Tl₂SiTe₃ in P1̄, temperature: 600, bands: hse06, carriers: electrons, doping: 19 | strained cells' stresses (r²SCAN+rVV10) | longitudinal elastic modulus (AMSET input) 24 GPa
Li₂La₃Ga₂Ge₃O₅ in R3̄m | HSE06 | computed bandgap 0.00 eV
RaGeO₃ in P2₁2₁2₁ | DD-r²SCANH with spin-orbit coupling | DD-r2SCANH minimum direct gap minus fundamental gap 0.02 eV
TaW3O9F3 in R32 | r²SCAN | optical transmission window width above the lowest-energy plasmon 0.08 eV | hyperbolic bandwidth 0.00 eV | C* 20 | CIE L* 41 | CIE a* 4 | b* (yellowness/blueness) 20
TlBi in Pm-3m | r²SCAN+rVV10 | computed bandgap 0.00 eV
Ti4Pt3 in I4/mmm | PBEsol | volume 15.5 Å³/atom
LiBiI₄ in P2/m | r²SCAN+D4 | εs 14.6
MgPd₃In₄ in Im3̄m | r²SCAN+rVV10 | formation enthalpy -0.40 eV atom⁻¹
Cs2Na2Hf4Ge3O16 in Cmm2 | r²SCANh | computed bandgap 4.95 eV
YReCo in Imma, (011) surface | r²SCAN | surface formation energy 2.27 J/m²
Se₅S in P2/c, temperature: 600, bands: hse06, carriers: electrons, doping: 19 | AMSET without the carriers' screening of phonons (r²SCAN's bands fitted to HSE06's, with spin-orbit coupling) | Seebeck coefficient calculated with AMSET at 600 K and an electron concentration of 10¹⁹ cm⁻³ -451 uV/K | peak n-type thermoelectric power factor S²σ at 600 K from AMSET 34.0 μW/(cm K²) | AMSET-calculated best-axis power factor (PF) at 600 K, maximized over electron concentration 83.6 μW/(cm K²) | n-type power factor anisotropy at 600 K (AMSET, best-axis peak over worst-axis value at the same doping) 16.1 | ZT at optimal n-type doping (T = 600 K, assumed κL) 1.22
TlGeTaO₅ in C2/c | r²SCAN | density 7.83 g/cm³ | energy relative to competing phases 77 meV per atom | atomization energy per atom 5.68 eV atom⁻¹
BaPbIn₁₂Te₂₀ in C2, temperature: 300 | Boltzmann equation in PET-MAD, on a structure that the potential relaxed and DFT didn't | average lattice thermal conductivity at 300 K from the Boltzmann transport equation with a machine-learned potential 0.63 W m-1 K-1 | BTE-calculated κ_latt in the direction of easiest heat flow at 300 K (ML interatomic potential) 0.84 W m-1 K-1 | lattice thermal conductivity along the least conductive direction at 300 K (BTE, machine-learned potential) 0.44 W m-1 K-1 | MLIP-based Boltzmann-transport lattice thermal conductivity anisotropy (highest/lowest direction) at 300 K 1.88 | directionally averaged lattice thermal conductivity κL of the isotopically pure crystal at 300 K from the phonon BTE with an ML potential 0.63 W m-1 K-1 | mode-averaged relative phonon linewidth ⟨Γ/ω⟩ (MLFF + BTE, 300 K) 1.89 %
Ca₂LaY₅Te₈ in C2/m | r²SCAN+rVV10 | ratio of the second-largest to the largest principal plasma energy 0.91 | planar-surface αs 52 % | T_vis (daylight, 200 nm thick film) 5 % | negative of the ratio of the real to the imaginary part of the permittivity at 555 nm 0.00 | 555 nm reflectivity 10 % | difference in reflectivity between polarization directions at a wavelength of 555 nm 2 points
Be₂TeSe in I4̄2d | an optimally tuned hybrid (PBE-based, with a spin-orbit correction) | min. direct gap minus Eg (optimally tuned hybrid DFT) 0.00 eV
Sb₂O₂ClF(1 0 0) surface in Pc | r²SCAN+rVV10 | surface formation energy 0.18 J/m²
SnBrF in Pna2₁ | r²SCAN (remark: without LO-TO splitting) | highest phonon wavenumber at q = 0 (without LO–TO splitting) 340 cm⁻¹
α-Mn₃O₄ | r²SCAN+U | net magnetization 0.00 μB per atom; vs observed: saturation moment per atom = 0.2643 μB (spinel, single crystal, magnetometry)
La₅GaTi₄O₁₇ in Pnnm | r²SCAN | computed Kane energy parameter of the lowest vertical band-to-band transition 0.08 eV
Sr(N3)F in P-6m2 | PBE0, of the electrons alone, at long wavelengths | Δn 0.342 | index of refraction 1.553
NaBiFeTaO₆ in R3 | r²SCAN+U (remark: without LO-TO splitting) | highest phonon wavenumber at q = 0 (without LO–TO splitting) 810 cm⁻¹
Na₄Ba₃Ge₂N₆ in C2/m | r²SCAN | formation enthalpy -0.43 eV atom⁻¹
D022-TiGa₃ | r²SCAN | signed spin polarisation of the current (majority +, minority −) 0.00 % | lowest plasma frequency ωp along any direction 4.49 eV | maximum plasma frequency over all directions 4.98 eV | ρλ product 14.3 10⁻¹⁶ Ω m² | ρ0λ along the optimal transport axis 13.9 10⁻¹⁶ Ω m² | ρλ along the worst axis 15.1 10⁻¹⁶ Ω m²
Cu₂Pt₄SiB₂S₁₀ in Pmna | r²SCAN | net magnetization 0.00 μB per atom